Calculations on the Cl_Te defect (site 6 of 6) in Be2HgZn3Te6 (Cm, No. 8) (1/18 substitution) with hybrid DFT (HSE06) yield a calculated largest eigenvalue gap in the neighborhood of the Fermi level of 1.449 eV and a calculated E_LUMO − E_HOMO of 0.000 eV.
Calculations on the MnPt3Sb8(0001) surface (R-3, No. 148) (7.4 Å thin film) with DFT (r2SCAN) (remark: not the ground state) yield a net magnetic moment μ of 0.19 Bohr magnetons per atom.
When Bi2Te3 (R-3m) is measured, the formation enthalpy is -77.4 kJ/mol (298 K). Calculations on dibismuth tritelluride (Bi2Te3) (Pnma, No. 62) with r²SCAN+D3(BJ) yield an E_form of -0.22 eV per atom.
Calculations on the As_S defect (site 2 of 4) in Mo3SnS4Se4 (P3m1, No. 156) (1/12 substitution) with r²SCAN+rVV10 yield a DOS near EF (about ±0.4 eV) of 0.197 states/eV per atom.
Calculations on NaAgInGaTe4 (I-4, No. 82) with PET-OMat-S+D3(BJ) (machine-learned potential) yield a bulk modulus B0 of 34 GPa.
With EAM (force field), we obtain for NiCo3Al4 (Cmmm) a mean atomic volume of 13.1 Å³/atom.
Calculations on HfNbRh6 (P4/mmm, No. 123) with SOGGA yield a DOS near EF (about ±0.4 eV) of 0.767 states/eV per atom.
When Mg2GeO4 (Fd-3m) is measured, the volume is 10.01 Å³/atom (diffraction). Calculations on magnesium orthogermanate (Mg2GeO4) (R-3, No. 148) with DFT (r2SCAN) yield a mean atomic volume of 13.3 Å³/atom.
With DFT (LDA), we obtain for the Hf3Nb2C3N2(110) surface (I4/mmm, No. 139) (9.0 Å thin film) a calculated band gap of 0.00 eV.
Calculations on the (110) surface of BaLa8Ir4 (C2/m) (8.2 Å film) with hybrid DFT (HSE06) (remark: doubtful: it includes the strain energy of another functional's geometry) yield a specific surface energy of 0.79 J/m2.
Calculations on HfNb2Mo8 (C2/m, No. 12) with DFT (r2SCAN) yield a unit-cell parameter a of 16.36 Å, a b lattice parameter of 3.197 Å, a c of 7.160 Å, a crystal density of 10.41 g/cc, an average distance from each atom to its closest neighbor of 2.730 Å and a conventional unit cell angle β of 105.3 °.
With SevenNet-l3i5+D3(BJ) (machine-learned potential), we obtain for a 2D sheet of Bi2Sb2STe5 (Cm, No. 8) (1L) a cleavage energy Ecl of 0.42 J/m2.